Calculated properties

When S1 Se3 Zn4 (space group Pmm2, #25) (at 2 GPa) is calculated with rev-vdW-DF2, the volume is 19.6 Å³ per atom. When OsFeSb3As (space group Pm) (+3% uniaxial strain along [010]) is calculated with DFT (PBEsol), the volume is 19.5 Å³ per atom. We ran PET-OMAD-S (machine-learned potential) on Al1 Ba1 Si1 (space group P-6m2, #187) (-1% biaxial strain in the (0001) plane) and found that its volume is 26.5 Å³ per atom. We ran MACE-MPA-0 (machine-learned potential) on SnGeSi4N8 (space group Pm) (-0.5% biaxial strain in the (001) plane) and found that its volume is 11.8 Å³ per atom. When Ho1 Mn3 Sn2 (space group P-62m, #189) is calculated with DFT (PBE), the volume is 18.8 Å³ per atom. We ran DFT (PBEsol) on Hf5 N6 Zr1 (space group P-6m2, #187) (at 16 GPa) and found that its volume is 10.9 Å³ per atom. When Ga8 S3 Se5 (space group Pm, #6) is calculated with PBE+D3(BJ), the volume is 23.5 Å³ per atom. We ran DFT (r2SCAN) on hcp Ta (space group P63/mmc) and found that its volume is 18.5 Å³ per atom. Experimentally, Ta (P-421m) has a volume of 18.34 Å³/atom (diffraction).